Simulation summary

According to r2SCAN, Ru$_3$Pt$_3$Ga (space group R$\bar{3}$m, #166) has a ρ of 15.88 g cm⁻³, a formation energy ΔE$_{cp}$ relative to the most competing phases of 34 meV per atom, a cohesive energy (E$_{coh}$) of 5.78 eV per atom and a density of states at the Fermi energy of 0.67 per eV per atom.

According to r2SCAN, Zr$_2$AgSi (space group P2/m, #10) has a formation energy of -0.56 eV per atom.

Experimentally, CrB2 (P6/mmm) has a bulk modulus of 240.2 GPa (single crystal, 300 K, rectangular parallelepiped resonance). At the r2SCAN level, chromium diboride (space group P6$_3$/mmc, #194) shows a bulk modulus K of 243 GPa.

At the r2SCAN+rVV10 level, Zr$_3$Se$_5$ (space group Cc, #9) shows a magnetic moment of 0.00 μ_B/atom.

As measured, Fe2O3 (γ, spinel, Fd-3m) has a saturation moment per atom of 0.46 μB. According to r2SCAN+U, ferric oxide (space group Imma, #74) has a magnetic moment of 0.50 μ_B/atom.

According to r2SCAN, SrMnN$_2$ (space group P2$_1$, #4) has an altermagnetic (AM) stabilisation energy ΔE = min(E$_{non}$-AM) − min(E$_{AM}$) of -200.1 meV per magnetic atom.

At the r2SCAN level, TaFe$_4$Si (space group P6$_3$mc, #186) shows a formation energy of -0.26 eV per atom.

According to r2SCAN, Ti$_2$MoCr (space group Pmma, #51) has a largest local moment of 2.39 μ_B, a magnetization of 0.00 T, a spin polarization ratio at the Fermi energy (absolute value) of 0.00 % and an energy by which FM order is favored over the best competing order of -214 meV per magnetic atom.

At the r2SCAN+rVV10 level, Au$_2$Se (space group I4$_1$/amd, #141) (spin-unpolarized) shows a ρ of 12.42 g cm⁻³, a cohesive energy (E$_{coh}$) of 3.45 eV per atom and a density of states at the Fermi energy of 0.083 per eV per atom.

At the r2SCAN level, Ni3RhSi4 (space group Pm) shows a formation energy of -0.56 eV per atom.

At the r2SCAN+U+rVV10 level, Pb$_3$TiO$_4$ (space group R3m, #160) shows a mean atomic volume of 17.7 Å³/atom.

At the r2SCAN level, VNi$_9$In$_2$ (space group P4/mmm, #123) shows a formation energy of -0.07 eV per atom.